{"formula": "Rb2PdCuF6", "sg": "Fm-3m", "xc": "DFT-r2SCAN", "cell volume per atom [Å³ per atom]": 14.6}
{"formula": "LaPtNiGa", "sg": "R3m", "xc": "DFT (LDA)", "cell volume per atom [Å³ per atom]": 18.7}
{"formula": "W4Ru", "sg": "I4/mmm", "xc": "MACE-MPA-0 (machine-learned potential)", "cell volume per atom [Å³ per atom]": 15.5}
{"formula": "SrRhCl6", "sg": "R-3m", "xc": "DFT-PBEsol", "remark": "doubtful", "cell volume per atom [Å³ per atom]": 26.5}
{"formula": "Cu2Al2SO3", "sg": "Cm", "xc": "optPBE-vdW", "cell volume per atom [Å³ per atom]": 11.7}
{"formula": "InHgBi2As2", "sg": "Pm", "xc": "AM05", "cell volume per atom [Å³ per atom]": 26.1}
{"formula": "Co3NiSi8", "sg": "Pm-3m", "xc": "GFN1-xTB (tight binding)", "cell volume per atom [Å³ per atom]": 13.9}
{"formula": "SrLi2GeS2Se2", "sg": "C2", "case": "-1% biaxial strain in the (001) plane", "xc": "PET-OMat-S+D3(BJ) (machine-learned potential)", "cell volume per atom [Å³ per atom]": 21.6}
{"formula": "TaGe2", "sg": "P6222", "case": "at 20 GPa", "xc": "PET-OMAD-S (machine-learned potential)", "cell volume per atom [Å³ per atom]": 14.3, "experiment": "TaGe2 (P6222) at ambient pressure: volume 15.79 Å³/atom (diffraction)"}
{"formula": "YHfZr2", "sg": "Cmmm", "xc": "optB86b-vdW", "cell volume per atom [Å³ per atom]": 23.9}
{"formula": "Nb6RuAu", "sg": "Pm-3", "xc": "SevenNet-l3i5 (machine-learned potential)", "cell volume per atom [Å³ per atom]": 17.8}
{"formula": "Rb2AgRhF6", "sg": "Fm-3m", "xc": "DFT-PBEsol", "cell volume per atom [Å³ per atom]": 16.1}
{"formula": "KNi2Se2", "sg": "I4/mmm", "case": "under an applied pressure of 4 GPa", "xc": "DFT (LDA)", "cell volume per atom [Å³ per atom]": 17.2, "experiment": "KNi2Se2 (I4/mmm) at ambient pressure: volume 20.49 Å³/atom (diffraction)"}
{"formula": "A15 Nb3Au", "case": "ε_biax = +0.5% in the (110) plane", "xc": "DFT-PBEsol", "cell volume per atom [Å³ per atom]": 17.4, "experiment": "unstrained Nb3Au (Pm-3n): volume 17.56 Å³/atom (diffraction)"}
{"formula": "CaSnO2S", "sg": "P4mm", "xc": "AM05", "cell volume per atom [Å³ per atom]": 17.1}
{"formula": "Mn2Co3Ga", "sg": "Cmmm", "xc": "DFT-PBEsol", "cell volume per atom [Å³ per atom]": 11.2}
{"formula": "CdInPTe", "sg": "R3m", "xc": "DFT-PBEsol", "cell volume per atom [Å³ per atom]": 29.4}
{"formula": "Mg6Hf2ZrIn3", "sg": "C2/m", "case": "under an applied pressure of 2 GPa", "xc": "MACE-MPA-0 (machine-learned potential)", "cell volume per atom [Å³ per atom]": 20.9}
{"formula": "Al2AsBi", "sg": "R3m", "xc": "DFT-PBEsol", "cell volume per atom [Å³ per atom]": 27.2}
{"formula": "Y2AsO2", "sg": "I4/mmm", "xc": "DFT-r2SCAN", "cell volume per atom [Å³ per atom]": 18.2}
{"formula": "BaSrBiBr", "sg": "R-3m", "xc": "MS0", "cell volume per atom [Å³ per atom]": 42.7}
{"formula": "InGa2Te2", "sg": "R3m", "xc": "DFT-PBEsol", "cell volume per atom [Å³ per atom]": 25.8}
{"formula": "3R-CuInO2", "case": "ε_[0001] = +1%, uniaxial", "xc": "DFT-PBEsol", "cell volume per atom [Å³ per atom]": 13.6, "experiment": "unstrained CuInO2 (R-3m): volume 13.60 Å³/atom (diffraction)"}
{"formula": "NbTi2C2N", "sg": "P3m1", "xc": "SCAN", "cell volume per atom [Å³ per atom]": 10.3}
{"formula": "L12 MnPd3", "sg": "Pm-3m", "xc": "DFT-r2SCAN", "cell volume per atom [Å³ per atom]": 14.8, "experiment": "MnPd3 (I4/mmm): volume 14.83 Å³/atom (diffraction)"}
{"formula": "HfSnO4", "sg": "P21/c", "xc": "PET-OMAD-S (machine-learned potential)", "cell volume per atom [Å³ per atom]": 12.3}
{"formula": "RbIO3", "sg": "Pmn21", "xc": "PBE0-1/3+SOC", "cell volume per atom [Å³ per atom]": 18.9, "experiment": "RbIO3 (Pm-3m): volume 18.47 Å³/atom (diffraction)"}
{"formula": "FeAl", "sg": "Imma", "case": "ε_biax = +3% in the (001) plane", "xc": "DFT-HSE06", "remark": "doubtful: it relaxed to a cell whose proportions differ from the given one's by over 8%", "cell volume per atom [Å³ per atom]": 13.8, "experiment": "unstrained FeAl (Pm-3m): volume 12.32 Å³/atom (diffraction)"}
{"formula": "Sc3As2", "sg": "R-3m", "xc": "r²SCAN+rVV10", "cell volume per atom [Å³ per atom]": 22.2, "experiment": "Sc3As2 (Pnma): volume 20.49 Å³/atom (diffraction)"}
{"formula": "Rb2KInI2Br2", "sg": "P2/m", "xc": "DFT-r2SCAN", "cell volume per atom [Å³ per atom]": 43.4}
{"formula": "B4N2AsP", "sg": "Pm", "xc": "DFT-HSE06", "cell volume per atom [Å³ per atom]": 9.0}
{"formula": "In2AlSb3", "sg": "Cm", "xc": "DFT (LDA)", "cell volume per atom [Å³ per atom]": 31.8}